Calculated properties

[rVV10] Ag2Au4Sn3 in C2/m: electronic density of states near the Fermi level (within about 0.2 eV) = 0.306 states/eV per atom
[hybrid DFT (HSE06)] SnTi3 in Pm-3m: average volume per atom = 18 A^3/atom
[DFT (r2SCAN)] CCr2Ga MAX phase in P6_3/mmc, (0001)-plane biaxial strain: -2%: calculated energy gap = 0.0 eV; vs expt.: unstrained CCr2Ga (Cr2AlC type, P63/mmc): band gap 0 eV (a metal, no gap)
[hybrid DFT (HSE06)] Pb2MgSSe2 in I4mm (remark: doubtful: it includes the strain energy of another functional's geometry): ΔHf = -0.8 eV atom⁻¹
[r2SCAN0] AgC4CuN6 in Amm2, (001)-plane biaxial strain: +1%: calculated energy gap = 4.6 eV
[DFT (r2SCAN)] FeRhTi4 in P4/mmm: ΔHf = -0.4 eV atom⁻¹
[DFT (LDA)] SSe5Ti2V in P3m1, [11-20], [1-100] shear strain component = +1.5%: electronic density of states near the Fermi level (within about 0.2 eV) = 0.410 states/eV per atom, degree of spin polarisation around EF = 25.45 %, max. atomic spin moment ms = 1.051 μB
[DFT-PBEsol] Sc3Ni2Ag in P4/mmm, -1.2% biaxial strain in the (100) plane: average volume per atom = 16 A^3/atom
[MACE-MPA-0 (machine-learned potential)] Ag2AsCuS4 in Ama2: average volume per atom = 21 A^3/atom
[HSE12s] HfPtS3Te in P3m1, +4.5% strain applied along the [0001] axis: calculated energy gap = 0.9 eV
[HSE06@PBE] Cd2HgTe4Zn in Pm: calculated smallest direct gap = 1.058 eV
[DFT-PBEsol] Bi2CoLa in P4/nmm: electronic density of states near the Fermi level (within about 0.2 eV) = 0.631 states/eV per atom, degree of spin polarisation around EF = 0.63 %, max. atomic spin moment ms = 0.969 μB, E_MAE (easy axis > 0) = 0.034 meV per atom, uniaxial magnetocrystalline anisotropy constant Ku (positive for easy axis) = 0.220 MJ/m³, element-resolved orbital moment for the most magnetic element = 0.114 μB
[HSE06+D3] CO2 in Pbcn (remark: doubtful: two programs disagree under rVV10): average volume per atom = 16 A^3/atom; vs expt.: CO2 (Pa-3): volume 14.82 Å³/atom (150 K, diffraction)
[DFT-PBEsol] Co5Cu in Cmmm, under biaxial strain of +2.25% in the (100) plane, other dimensions fixed: electronic density of states near the Fermi level (within about 0.2 eV) = 1.092 states/eV per atom, degree of spin polarisation around EF = -68.87 %, max. atomic spin moment ms = 1.737 μB, strain energy = 15.59 meV per atom, average in-plane stress (σxx + σyy)/2 (tensile > 0) = 9.796 GPa
[rMS-RPBEl] Cu2NiSn in P4/mmm, -4.5% [110] uniaxial strain, lateral dimensions fixed: electronic density of states near the Fermi level (within about 0.2 eV) = 0.404 states/eV per atom, Fermi velocity averaged over the Fermi surface = 7.518 10⁵ m/s, strain energy = 27.21 meV per atom, σ (uniaxial, tension positive) = -14.35 GPa
[DFT (r2SCAN)] Ta5WCo6 in Immm (remark: doubtful: a missing or small moment may come from starting with too little spin, or none): ΔHf = 0.0 eV atom⁻¹
[hybrid DFT (HSE06)] O7Sc2Ti2 in Fd-3m, external pressure of 8 GPa: calculated smallest direct gap = 4.031 eV
[DFT-PBEsol] MnRuTa2 in P4/mmm: magnetization M = 0.0 Bohr magnetons per atom
[DFT (r2SCAN)] Pd5Re in Cmmm, (001)-plane biaxial strain: +1.2%: average volume per atom = 15 A^3/atom
[GW (G0W0 from HSE06)] Ag2As2BaCa in P-3m1, +1.5% [11-20] uniaxial strain, lateral dimensions fixed: calculated energy gap = 0.4 eV
[BEEF-vdW] W2Ru7Co in P3m1, +4.5% shear strain between [1-100] and [0001]: electronic density of states near the Fermi level (within about 0.2 eV) = 0.923 states/eV per atom, degree of spin polarisation around EF = -3.10 %, max. atomic spin moment ms = 0.631 μB
[optB88-vdW] rock salt CdTe in Fm-3m: electronic density of states near the Fermi level (within about 0.2 eV) = 0.508 states/eV per atom, Fermi velocity averaged over the Fermi surface = 5.581 10⁵ m/s
[DFT (r2SCAN)] C8MoSi5W2 in R3m: electronic density of states near the Fermi level (within about 0.4 eV) = 0.314 states/eV per atom
[DFT-PBEsol] Fe2MnPd5Pt2 in P4/mmm: average volume per atom = 14 A^3/atom